Computed values

Compound; Space group; measured; Theory; Cell volume per atom [Å^3/atom]
tetragonal Cu2S; -; volume 15.02 Å³/atom (diffraction); r²SCAN+rVV10; 14
monoclinic ScY2Te4; C2/m, monoclinic; -; DFT (PBEsol); 30
rutile TiO2; -; volume 10.41 Å³/atom (diffraction); r2SCAN meta-GGA; 10
tetragonal LiPN2; I-42d, tetragonal; volume 9.31 Å³/atom (diffraction); HSE06+D3; 9